MnCo2Ge in Fm-3m (+1.6% biaxial strain in the (001) plane) was studied in PBEsol+SOC, where its magnetic moment equals 1.2 μB per atom. As measured, unstrained MnCo2Ge (Fm-3m) has a saturation moment per atom of 1.27 μB (low temperature compared to Tc, SQUID magnetometry).
C4H7I2NS2 in Cc was studied in r²SCAN+D3(BJ), where its lattice constant a equals 16.11 Å, its lattice constant b equals 5.892 Å, its lattice constant c equals 12.54 Å, its density equals 2.697 g/cm³, its mean distance to the nearest neighbour equals 1.408 Å and its β of the conventional cell equals 126.7 °. Experimentally, it has a = 16.121, b = 5.95, c = 13.105 Å (293 K, X-ray diffraction, on the paper's own axes).
tetragonal IrCs2F5 in P4/mmm, no. 123 was studied in r2SCAN, where its volume equals 22 Å³ per atom.
CdTe in R3m was studied in PET-OMat-S (machine-learned potential), where its elastic constant C44 equals 11.23 GPa, its Poisson's ratio (Hill average) equals 0.326, its longitudinal speed of sound in a polycrystal equals 3.035 km/s, its transverse speed of sound in a polycrystal equals 1.542 km/s and its elastic Debye temperature equals 155.3 K. Experiment gives CdTe (F-43m) a Poisson's ratio of 0.4. Experiment gives CdTe (sphalerite, F-43m) a Debye temperature of 164 K (0 K). Experiment gives CdTe (zincblende, F-43m) a longitudinal speed of sound of 3.4 km/s (300 K) and a transverse speed of sound of 1.7 km/s (300 K).